DFT results

We ran HSE on Ba2AgAl in R3m and found that its electronic DOS in a window of about ±0.2 eV centered on the Fermi energy is 0.556 states/eV per atom and its mean Fermi speed is 3.475 10⁵ m/s.
When Al3As2Sb in Immm is calculated with HSE, the electronic DOS in a window of about ±0.2 eV centered on the Fermi energy is 0.233 states/eV per atom, the Voigt–Reuss–Hill shear modulus is 40.93 GPa, the E_Hill is 105.1 GPa, the VRH Poisson's ratio is 0.284, the longitudinal sound speed in the polycrystalline material is 5.249 km/s and the transverse wave speed cT in a polycrystalline solid is 2.883 km/s.
We ran PBEsol+D3(BJ) on ZnGeSb2 in R3m and found that its electronic DOS in a window of about ±0.2 eV centered on the Fermi energy is 0.203 states/eV per atom and its mean Fermi speed is 5.418 10⁵ m/s.
We ran GGA-PBEsol on Ta6W in C2/m (+1.5% biaxial strain in the (010) plane) and found that its electronic DOS in a window of about ±0.2 eV centered on the Fermi energy is 1.147 states/eV per atom, its strain energy Es is 6.432 meV atom⁻¹ and its ⟨σ∥⟩ (tension positive) is 3.798 GPa.
We ran GGA-PBEsol on Ti6CO2 in P-31m and found that its electronic DOS in a window of about ±0.2 eV centered on the Fermi energy is 0.826 states/eV per atom, its Voigt–Reuss–Hill shear modulus is 84.98 GPa, its E_Hill is 223.3 GPa, its elastic stiffness coefficient c11 is 333.0 GPa, its elastic stiffness coefficient c12 is 140.7 GPa and its elastic stiffness coefficient c13 is 126.6 GPa.
When TaMoAsSb in Imm2 is calculated with optPBE-vdW, the electronic DOS in a window of about ±0.2 eV centered on the Fermi energy is 0.457 states/eV per atom and the mean Fermi speed is 3.723 10⁵ m/s.
When AlFe3Mn2 in P4/mmm is calculated with PBEsol+SOC, the electronic DOS in a window of about ±0.2 eV centered on the Fermi energy is 1.047 states/eV per atom, the maximum atom-resolved spin moment is 1.811 μB and the max. abs. orbital moment on a single atom is 0.035 μB.
We ran GGA-PBEsol on BiTiBa2Se6 in R-3 (remark: doubtful: the average over energy may be far from the value at the Fermi level itself, and can even change the other way) and found that its electronic DOS in a window of about ±0.2 eV centered on the Fermi energy is 0.570 states/eV per atom.
We ran HSE03 on Ni2Pt2Fe3Mn3 in P4mm (at 6 GPa) and found that its electronic DOS in a window of about ±0.2 eV centered on the Fermi energy is 0.323 states/eV per atom, its spin polarization around the Fermi energy is -29.62 % and its maximum atom-resolved spin moment is 4.029 μB.
When Ga2Sb2Se3Te3 in P2/m is calculated with rVV10, the electronic DOS in a window of about ±0.2 eV centered on the Fermi energy is 0.438 states/eV per atom.
When Fe3Ge in Fm-3m is calculated with r²SCAN, the electronic DOS in a window of about ±0.2 eV centered on the Fermi energy is 0.672 states/eV per atom, the mean Fermi speed is 4.213 10⁵ m/s, the spin polarization around the Fermi energy is -40.26 % and the maximum atom-resolved spin moment is 2.621 μB. Experimentally, Fe3Ge (Pm-3m) has an ordered moment of 2.2 μB (for Fe, magnetization and Mossbauer spectroscopy).
When Cu3Co3Fe2 in P-4m2 (-2% uniaxial strain along [110]) is calculated with GGA-PBEsol, the electronic DOS in a window of about ±0.2 eV centered on the Fermi energy is 0.708 states/eV per atom, the spin polarization around the Fermi energy is -50.84 %, the maximum atom-resolved spin moment is 2.634 μB, the strain energy Es is 3.315 meV atom⁻¹ and the uniaxial stress (tension positive) is -4.903 GPa.
We ran HSE on InCuAg2S4 in I-42m (remark: doubtful: the average over energy may be far from the value at the Fermi level itself, and can even change the other way) and found that its electronic DOS in a window of about ±0.2 eV centered on the Fermi energy is 0.572 states/eV per atom.
We ran SCAN on CsCl-type InPd (+3.6% biaxial strain in the (110) plane) and found that its electronic DOS in a window of about ±0.2 eV centered on the Fermi energy is 0.334 states/eV per atom, its strain energy Es is 20.75 meV atom⁻¹ and its ⟨σ∥⟩ (tension positive) is 5.375 GPa.
We ran r²SCAN on TaV2Ge6 in C222 and found that its electronic DOS in a window of about ±0.2 eV centered on the Fermi energy is 0.471 states/eV per atom.
We ran r2SCAN+SOC on L12 Mn3Ge in Pm-3m and found that its electronic DOS in a window of about ±0.2 eV centered on the Fermi energy is 0.613 states/eV per atom, its maximum atom-resolved spin moment is 3.190 μB and its max. abs. orbital moment on a single atom is 0.003 μB. Experimentally, Mn3Ge (Pm-3m) has an ordered moment of 0.87 μB (powder, for Mn, saturation magnetisation per Mn).